Calculated properties

Compound; Space group; Case; Method; Result; measured
NaCaAsO4; I-4, #82; -; PET-OMat-S+D3(BJ) (machine-learned potential); average volume per atom 17.6 A^3/atom; NaCaAsO4 (Pnma): volume = 14.32 Å³/atom (173 K, diffraction)
ZrV3C4; Pmm2, #25; using the TiV3C4 cell parameters; GFN1-xTB (tight binding); lowest optical phonon frequency at Γ (imaginary shown as negative) 50.72 cm^-1; -
K3LuTa2O8; P-3m1, #164; -; SevenNet-0 (machine-learned potential); "elastic tensor component C11 65.05 GPa; elastic tensor component C12 50.04 GPa; elastic tensor component C13 5.16 GPa; elastic tensor component C33 65.91 GPa; elastic tensor component C44 -0.44 GPa"; -
rock-salt GaTe; Fm-3m; -3% uniaxial strain along [111], other dimensions held; HSE06 hybrid DFT; "DOS within ~0.2 eV of E_F 0.375 states/eV per atom; average Fermi velocity 11.88 10⁵ m/s; strain-induced change in total energy 3.071 meV atom⁻¹; longitudinal stress in uniaxial tension (+) or compression (−) -1.480 GPa"; -